r2SCAN0 predicts that Zn2Ta2O7 [Fd-3m] has a calculated energy band gap of 4.54 eV.
DFT-LDA predicts that Hf3NbC4 [Pm-3m] (at 16 gigapascals) has a calculated energy band gap of 0.00 eV.
r2SCAN meta-GGA predicts that HfZrO4 [Pc] (+1.5% uniaxial strain along [001]) has a calculated energy band gap of 4.33 eV.
RPBE+D3 gives Ga-I ((001)-plane biaxial strain: -2.4%) a calculated energy band gap of 0.00 eV. Experimentally, unstrained Ga (Cmce) has a band gap of 0 eV (a metal, no gap).
B3LYP gives SnCSi6 [P-42m] (remark: doubtful: the k-points may have missed a band edge, or a crossing of bands) a calculated energy band gap of 0.88 eV.
PBE+D3(BJ) gives ordered ZnS0.25Se0.5Te0.25 [P3m1] a calculated energy band gap of 0.40 eV.
WC gives rhombohedral NiSe a calculated energy band gap of 0.00 eV.
DFT (PBEsol) gives Ca4Cl5F3 [P-43m] a calculated energy band gap of 5.10 eV.
HSE06 hybrid DFT predicts that BaAl2PbO6 [P4/mmm] (at 1.5 gigapascals) has a calculated energy band gap of 0.00 eV.
r2SCAN meta-GGA predicts that ordered Si0.5Sn0.5 [Cm] (+1.5% biaxial strain in (001), no Poisson relaxation) has a calculated energy band gap of 0.00 eV.
optB86b-vdW+U predicts that TiSe2O6 [P2_1/c] ((001)-plane biaxial strain: +0.8%) has a calculated energy band gap of 2.84 eV.
DFT-LDA predicts that ordered CuGa0.5Al0.5Te2 [I-4] has a calculated energy band gap of 0.78 eV. When CuGa0.5Al0.5Te2 (alloy, I-42d) is measured, the band gap is 1.42 eV (nanostructure).
optB88-vdW gives HfV3O8 [Pmmm] a calculated energy band gap of 0.00 eV.
HSE06@PBE gives B2AlSb3 [Imm2] a calculated energy band gap of 0.78 eV.
PBE0 predicts that HfSnSSe3 [P3m1] ((0001)-plane biaxial strain: -2%) has a calculated energy band gap of 1.54 eV.
PBE+U gives hexagonal MgB2 a calculated energy band gap of 0.00 eV. As measured, it has a band gap of 0 eV (a metal, no gap).
DFT-LDA gives HfPd2Te4Se2 [P3m1] (+1.6% biaxial strain in (0001), no Poisson relaxation) a calculated energy band gap of 0.00 eV.
SCAN predicts that B4 MgO (at 6 gigapascals) has a calculated energy band gap of 4.30 eV. As measured, MgO (Fm-3m) at ambient pressure has a band gap of 8.0 eV (probably optical gap).
GW (G0W0@PBE) gives rocksalt CaTe a calculated energy band gap of 2.75 eV. In the lab, it shows an optical gap of 4.1 eV.
DFT (PBE) gives ordered Hf0.5Ti0.5Se2 [I-4m2] a calculated energy band gap of 0.00 eV.
HSE06@PBE predicts that GeSiO4 [Cmmm] (-2% biaxial strain in the (100) plane) has a calculated energy band gap of 5.64 eV.
PBE0 predicts that zincblende ZnTe has a calculated energy band gap of 2.92 eV. In experiments on it, the band gap is 2.26 eV (cubic, 300 K).
DFT (PBEsol) predicts that Hf2Nb2VN5 [I4/mmm] has a calculated energy band gap of 0.00 eV.
HSE06@PBE predicts that zincblende Si0.5Ge0.5 [F-43m] has a calculated energy band gap of 1.08 eV. When Si0.5Ge0.5 (alloy, amorphous) is measured, the optical gap is 1.43 eV (film, hydrogenated a-Si,Ge:H, about 50 at.% Ge, magnetron sputtered, Tauc plot).
DFT (PBEsol) predicts that Zr2Al3C4 [P6_3/mmc] (sheared by +3% between the [0001] and [11-20] axes) has a calculated energy band gap of 0.00 eV.
HSE06@PBE predicts that tetragonal SrWO4 (uniaxial strain ε = +1.2% along [001]) has a calculated energy band gap of 6.23 eV.
DFT (PBEsol) gives ordered Al0.6In0.4As0.6Sb0.4 [Cm] a calculated energy band gap of 0.57 eV.
HSE06 hybrid DFT gives ordered In0.5Al0.5Sb [P-4m2] a calculated energy band gap of 1.22 eV.
HSE06 hybrid DFT gives ordered InP0.5Sb0.5 [P3m1] a calculated energy band gap of 0.00 eV.
DFT (PBEsol) gives B2NAs [P-6m2] a calculated energy band gap of 0.00 eV.
RPBE gives RuRhCo2 [Cmmm] ((001)-plane biaxial strain: +1.6%) a calculated energy band gap of 0.00 eV.
HSE03 gives fluoroperovskite CsCaF3 a calculated energy band gap of 8.94 eV.